Simulation summary

Q: What does r2SCAN give for Sc2Ti3CN4 [R-3m]?
A: The average volume per atom is 10.3 Å^3/atom.

Task: estimate the r2SCAN+rVV10 result for Sn₂ThSr₂As₄ [P3̄m1].
Answer: average volume per atom 28.3 Å^3/atom

Q: What does r2SCAN+rVV10 give for TlRbTe₃ [Cm]?
A: The average volume per atom is 36.5 Å^3/atom.

Task: estimate the r2SCAN result for ThBeAlH [P3m1].
Answer: average volume per atom 15.8 Å^3/atom

Task: estimate the r2SCAN result for lanthanum yttrium sulfide (LaYS₃) [R3c].
Answer: average volume per atom 27.2 Å^3/atom

Task: estimate the r2SCAN result for GaInAu₂S₄ [P2/m].
Answer: average volume per atom 22.1 Å^3/atom

Task: estimate the r2SCAN+rVV10 result for K3AgCl2 [P-3m1].
Answer: average volume per atom 32.9 Å^3/atom

Task: estimate the r2SCAN result for ZrSc₂P₂H₂ [R3̄m].
Answer: average volume per atom 14.7 Å^3/atom

Task: estimate the r2SCAN+rVV10 result for Cd₄MgCaSb₄ [P3̄m1].
Answer: average volume per atom 27.4 Å^3/atom

Task: estimate the r2SCAN result for CsBr₂F [Pmc2₁].
Answer: average volume per atom 31.8 Å^3/atom

Q: What does optB86b-vdW give for cubic GeTe [Fm-3m]?
A: The average volume per atom is 26.6 Å^3/atom.
When it is measured, the volume is 27.27 Å³/atom (diffraction).

Task: estimate the PBE result for Al₂Pt₂Th [I4/mmm].
Answer: average volume per atom 19.5 Å^3/atom

Task: estimate the r2SCAN result for niobium gallium carbide MAX phase.
Answer: average volume per atom 14.4 Å^3/atom

Task: estimate the HSE06 result for LuAgS2 [I41md].
Answer: average volume per atom 21.3 Å^3/atom

Q: What does r2SCAN+rVV10 give for CaBaAs₂O₇ [C2]?
A: The average volume per atom is 15.8 Å^3/atom.

Task: estimate the r2SCAN result for MoNbC₂ [P6₃/mmc].
Answer: average volume per atom 10.7 Å^3/atom